Computed values

Calculations on NbSi2N4 (P63/mmc) with DFT (r2SCAN) yield a mean atomic volume of 10.8 Å³ per atom.

Calculations on NiO$_5$Sr$_2$Ti (#123) with r2SCAN+rVV10 yield a crystal density of 5.43 g/cm^3, a signed distance to the hull of all other phases (positive above) of 29 meV/atom and a cohesive energy E$_c$ of 6.00 eV/atom.

With rev-vdW-DF2, we obtain for BBaF$_3$O (#14) a crystal density of 4.72 g/cm^3 and a signed distance to the hull of all other phases (positive above) of -21 meV/atom.

Calculations on a (100) slab of Sc$_2$SnTe$_4$ (#62) with DFT (r2SCAN) yield a surface energy σ of 0.28 J/m².

Calculations on lutetium disilicate (#12) (temperature: 300) with Boltzmann equation in PET-MAD, on a structure that the potential relaxed and DFT didn't yield an off-diagonal share of the lattice thermal conductivity at room temperature in an MLIP-based BTE calculation of 2.81 %, a 4ph share of the total scattering rate of heat-carrying phonons at room temperature (phonon BTE with an ML potential) of 11.9 %, a phonon mean free path at which the normalized cumulative κ$_L$ reaches 0.5 (BTE with an MLFF, T = 300 K) of 56.0 nm, a lattice contribution to the a-axis thermal conductivity at room temperature (MLFF + BTE) of 8.93 W m⁻¹ K⁻¹, a κ$_L$ along b at room temperature (BTE, MLIP) of 5.91 W m⁻¹ K⁻¹ and a lattice thermal conductivity κ$_L$ in the c direction at room temperature from the phonon BTE with a machine learning interatomic potential of 7.90 W m⁻¹ K⁻¹. When it is measured, the thermal conductivity is 8.7 W/(m K) (polycrystal, 295 K, steady-state thermoreflectance).

With r2SCAN+rVV10, we obtain for As$_2$Ge$_2$Na (#166) a net magnetization of 0.00 μB/atom.

Calculations on Al$_2$Mg$_3$O$_{18}$Si$_6$ (#66) with DFT (r2SCAN) yield a net magnetization of 0.00 μB/atom.

Calculations on AlGaSb$_2$ (#122) with r2SCAN+rVV10 yield a crystal density of 4.90 g/cm^3 and a cohesive energy E$_c$ of 3.31 eV/atom.

Calculations on Mg3B3C3Bi (R3) with DFT (r2SCAN) yield a crystal density of 4.18 g/cm^3, a signed distance to the hull of all other phases (positive above) of 150 meV/atom, a cohesive energy E$_c$ of 4.98 eV/atom and a density of states at the Fermi energy of 0.02 per eV per atom.

Calculations on Al$_2$NiY (#63) with DFT (r2SCAN) yield a mean atomic volume of 17.7 Å³ per atom.

Calculations on Cu3NiSiS5 (P1) with DFT (r2SCAN) yield a calculated energy band gap of 0.00 eV.

Calculations on La$_2$Sr$_3$Te$_{10}$ (#139) with rev-vdW-DF2 yield a mean atomic volume of 33.1 Å³ per atom.

Calculations on HgS$_2$Ta (#187) with r2SCAN+rVV10 yield a net magnetization of 0.00 μB/atom.

With DFT (r2SCAN), we obtain for a (2$\bar{1}$$\bar{1}$3) slab of Al$_2$BiLaO$_6$ (#146) a surface energy σ of 1.29 J/m².

With DFT (r2SCAN), we obtain for a (100) slab of Nb$_4$Si$_3$W (#140) an electron work function of 4.24 eV.

With DFT (r2SCAN), we obtain for BaO$_4$Zn$_3$ (#36) a net magnetization of 0.00 μB/atom.

With Boltzmann equation in PBEsol, we obtain for Al$_4$GaN$_5$ (#160) (temperature: 300, grain: 20) an average lattice thermal conductivity at room temperature from the Boltzmann transport equation (PBEsol) of 130.05 W m⁻¹ K⁻¹, a lowest directional κ$_L$ at room temperature from the PBEsol phonon Boltzmann transport equation of 65.25 W m⁻¹ K⁻¹, a ratio of κ$_{ph}$ in the most conductive direction to that in the least conductive (300 K, Boltzmann equation, PBEsol) of 2.49, an average phonon linewidth-to-frequency ratio at room temperature from the Boltzmann transport equation with PBEsol of 0.23 %, a relative contribution of phonon coherences to the lattice thermal conductivity at room temperature (BTE, PBEsol) of 0.32 % and an average lattice thermal conductivity for a grain size of 20 nm at room temperature (BTE, PBEsol) of 20.73 W m⁻¹ K⁻¹.

With hybrid DFT (HSE06), we obtain for GdCuO2 (R-3m) a calculated energy band gap of 3.91 eV.

Calculations on Y2Hg9Ge4F24 (P-3) with r2SCAN+D4 yield an optical transmission window width above the lowest-energy plasmon of 0.00 eV, a visible light transmittance of a film 10 nm thick of 69 %, a width of the spectral range with hyperbolic behavior of 0.52 eV, a C* of 11, a L* value of 53 and an a* of 8.

Calculations on B$_4$MgN$_2$OSc$_4$ (#164) with DFT (r2SCAN) yield a mean atomic volume of 10.6 Å³ per atom.

With DFT (PBEsol), we obtain for a (11$\bar{2}$2) slab of Pt$_3$Ti$_5$ (#193) an electron work function of 4.10 eV.

With r2SCAN+U, we obtain for Tl4TiSnO6 (P21/m) a signed distance to the hull of all other phases (positive above) of 39 meV/atom.

Calculations on Al$_3$As$_5$BIn (#4) with a learned potential, on a structure that the potential relaxed and DFT didn't yield a mean atomic volume of the structure optimised with a machine-learned potential and not with DFT of 21.32 Å³ per atom, an E$_f$ (MLIP energy and geometry, not DFT-relaxed) of -0.391 eV/atom and a MLP-predicted formation energy with respect to competing phases for a structure relaxed by the MLP only, without DFT of 91 meV/atom.

With the bands' velocities (r2SCAN, with PBEsol's spin-orbit correction), we obtain for Al$_8$Ir$_7$Os (#221) (spin-orbit: if heavy) a Drude plasma energy at the r2SCAN level, with any correction for the spin-orbit interaction of 4.33 eV.

Calculations on Bi$_3$Hg$_4$Pb (#139) with DFT (r2SCAN) yield a ΔE$_f$ of 0.14 eV/atom.

With DFT (r2SCAN), we obtain for CrLuMgO$_4$ (#74) a G of 73 GPa and an elastic modulus (E) of 189 GPa.

With DFT (r2SCAN), we obtain for a (201) slab of MoZr$_5$ (#12) a surface energy σ of 1.70 J/m².

With DFT (r2SCAN), we obtain for AlO$_5$TiY (#15) a net magnetization of 0.00 μB/atom.

With hybrid DFT (HSE06), we obtain for C$_{35}$H$_4$ (#2) a calculated minimum direct band gap of 0.06 eV.

Calculations on Li2In3Sn3 (P-3m1) with G₀W₀@r2SCAN yield an excited-electron lifetime at 2 eV from one-shot GW of 15.5 fs, an inelastic mean free path (IMFP) of 2 eV electrons from G₀W₀ of 7.9 nm, an inelastic mean free path (IMFP) of 5 eV electrons from G₀W₀ of 2.1 nm, a G0W0 quasiparticle lifetime of holes 2 eV below the Fermi level of 4.9 fs and an inelastic scattering length of holes at 2 eV in the G0W0 approximation of 2.1 nm.

Calculations on C$_3$Nb$_2$Ti (#12) with DFT (r2SCAN) yield a ΔE$_f$ of -0.78 eV/atom.

Calculations on B$_{12}$Ge$_2$Zn (#62) with r2SCAN+rVV10 with the gap of HSE06, with independent particles yield an imaginary part of the film's refractive index at 633 nm of 0.00 and a Re(ñ) of the film at 633 nm of 3.07.